La3ZnO in Imma, No. 74 | r2SCAN+rVV10 | bulk modulus B: 68 GPa
LaReN3 in R-3c, No. 167 | r²SCAN | plasma energy (minimum over polarisation directions): 5.30 eV | intermediate principal plasma energy normalized to the largest: 0.98 | solar absorptance of a flat surface: 52 % | luminous transmittance in daylight (10 nm film): 34 % | localized surface plasmon resonance quality factor −ε1/ε2 at 633 nm: 0.00 | 633 nm reflectivity: 33 %
NaCu2O2 in Pnma, No. 62 | r2SCAN with the gap of HSE06, with independent particles | k_film(365 nm): 0.41 | refractive index n of the film at 365 nm: 2.65
Tc2Si in I4/mmm, No. 139 | r²SCAN | heat of formation: -0.42 eV atom⁻¹
Sc2GeTe4 in C2/m, No. 12 | r²SCAN | crystal density: 5.31 g/cc | energy relative to the most stable decomposition products: 53 meV atom⁻¹ | E_coh per atom: 3.99 eV atom⁻¹
CuZn2GaS4 in I-4, No. 82 | HSE06 | calculated smallest valence-to-conduction band separation at the same k-point: 2.46 eV | crystal density: 4.19 g/cc
ZnIn2TeS3 in P2/m, No. 10 | HSE06 | calculated band-gap energy: 1.65 eV
Hf3GeO8 in I-42m, No. 121 | AMSET without the carriers' screening of phonons (r2SCAN's bands fitted to HSE06's, with spin-orbit coupling) | electron mobility at 900 K (AMSET): 1 cm² V⁻¹ s⁻¹ | maximum n-type power factor at 900 K (AMSET): 3.9 μW/(cm K²) | n-type Seebeck coefficient S (10¹⁹ cm⁻³, 900 K, AMSET): -593 μV K⁻¹ | maximum figure of merit zT under electron doping at 900 K using an assumed lattice thermal conductivity: 0.32 | second-best-axis μn at 900 K computed with AMSET: 1 cm² V⁻¹ s⁻¹ | polar optical phonon scattering rate of electrons in the pure crystal at 900 K: 956.2 per ps
AgCuZnSnTe4 in I-4, element: Cu | r2SCAN, harmonic | r2SCAN wavenumber of the lowest Γ-point optical phonon (negative when imaginary): 42 cm^-1 | r2SCAN wavenumber of the highest optical mode at Γ excluding the non-analytical term: 177 cm^-1 | lowest phonon frequency at cell-doubling wave vectors from r2SCAN (negative values denote imaginary modes): 32 cm^-1 | most negative vibrational frequency with the r2SCAN meta-GGA (0 if all frequencies are real): 0 cm^-1 | r²SCAN maximum phonon frequency ω_max: 184 cm^-1 | avg. phonon freq. (DFT, r2SCAN): 112 cm^-1
MnNiSb2 in P-3m1, No. 164 | r²SCAN | net magnetization: 0.00 μB/atom
Mg3CdTe4 in P-4m2, No. 115 | r2SCAN+rVV10 | bulk modulus B: 40 GPa
Zr8O3N2 in R-3m | r²SCAN | heat of formation: -1.83 eV atom⁻¹
ZrGeTe3 in Pnma, No. 62 | r²SCAN | crystal density: 5.40 g/cc | energy relative to the most stable decomposition products: 43 meV atom⁻¹ | E_coh per atom: 3.91 eV atom⁻¹
wurtzite-stannite Cu2MgSiS4 | r2SCAN+rVV10, at 300 K with vibrations | vibrationally corrected r²SCAN volume at 300 K: 18.64 Å^3/atom; vs observed: volume = 18.83 Å³/atom (293 K, diffraction)
Zn2NI in Pnma, No. 62, temperature: 300, mass of: N, mass: 65.0 | Boltzmann equation in the hybrid HSE06, with N's mass set to 65 | average lattice thermal conductivity at 300 K from the Boltzmann transport equation (HSE06, mass of one element changed): 1.21 W/m·K | phonon thermal conductivity κph in the best heat-conducting direction at 300 K from HSE06 Boltzmann transport, with the mass of one atomic species altered: 1.42 W/m·K | phonon thermal conductivity κph in the lowest-κ direction at 300 K, from the Boltzmann equation with the HSE06 hybrid functional and a modified mass for one element: 1.02 W/m·K | HSE06 BTE anisotropy factor of κ_lat (max/min over directions) at T = 300 K with the mass of one atomic species changed: 1.39 | directionally averaged lattice thermal conductivity of the isotopically pure crystal at 300 K from the Boltzmann transport equation using HSE06, with an altered atomic mass for one element: 1.23 W/m·K | HSE06-BTE average phonon linewidth normalized by frequency at 300 K with mass substitution on one element: 5.78 %
Cu2Al2Te3S in C2 | AMSET without the carriers' screening of phonons (r2SCAN's bands fitted to HSE06's, with spin-orbit coupling) | μh (AMSET, 600 K): 39 cm² V⁻¹ s⁻¹ | AMSET-calculated p-type power factor maximized over carrier concentration at 600 K: 16.5 μW/(cm K²) | p-type Seebeck coefficient S (10¹⁹ cm⁻³, 600 K, AMSET): 378 μV K⁻¹ | figure of merit zT at 600 K and optimal hole doping, using an assumed value of κl: 0.57 | AMSET-calculated p-type mobility at 600 K along the axis with the second-highest mobility: 32 cm² V⁻¹ s⁻¹ | inverse hole lifetime due to polar phonons in the impurity-free crystal at 600 K: 61.0 per ps
Hg4TeS3 in R3m, No. 160 | r2SCAN+rVV10 | bulk modulus B: 54 GPa
MnFeCo2 in Fm-3m, No. 225, (210) surface plane | r²SCAN | surface energy: 2.68 J/m²
Sc2Mo in P2_1/m, No. 11, no spin | r²SCAN | heat of formation: 0.20 eV atom⁻¹
Tl2Cu2SnTe4 in Fmm2, No. 42 | AMSET without the carriers' screening of phonons (r2SCAN's bands fitted to HSE06's, with spin-orbit coupling) | fraction of electron scattering due to polar phonons in the pure crystal at 900 K: 96 % | ratio of the maximum n-type power factor along the best axis to the worst-axis power factor at the same carrier concentration (AMSET, 900 K): 1.7 | (S²σ)_max along the best-performing axis (n-type, T = 900 K, AMSET): 21.2 μW/(cm K²) | electron conductivity σn at 900 K (10¹⁹ electrons/cm³, AMSET): 34 S/cm | electron mobility at n = 10¹⁹ cm⁻³ and 900 K (AMSET): 20 cm² V⁻¹ s⁻¹
BiSn4Te3 in I4/mmm, No. 139 | r2SCAN+rVV10 | crystal density: 7.07 g/cc | energy relative to the most stable decomposition products: 40 meV atom⁻¹ | E_coh per atom: 3.16 eV atom⁻¹ | density of states at the Fermi energy: 0.42 per eV per atom
Pt8Zn in I4/mmm | the Boltzmann equation for a metal (on r2SCAN's electron-phonon coupling, with PBEsol's spin-orbit correction) | electron λ_mfp (300 K, r2SCAN, any SOC correction applied): 4.6 nm | r2SCAN electron-phonon resistivity at 300 K, SOC-corrected where applicable: 19.52 micro-ohm cm | r2SCAN square-wire resistivity ρ (w = 8 nm, T = 300 K, any SOC correction included): 25.8 micro-ohm cm | electron transport relaxation time τtr at 300 K (Drude model, r2SCAN, incl. any SOC correction): 9.9 fs | ratio of the largest to the smallest principal resistivity: 1.14 | smallest principal value of the phonon-limited resistivity tensor at 300 K: 17.96 micro-ohm cm
Nb5Se8 in C2/m, No. 12 | r2SCAN+rVV10 | volume per atom: 20.8 Å^3/atom
Ti6C5 in C2/m, No. 12 | r²SCAN | electron-phonon resistivity at 300 K: 16.2 micro-ohm cm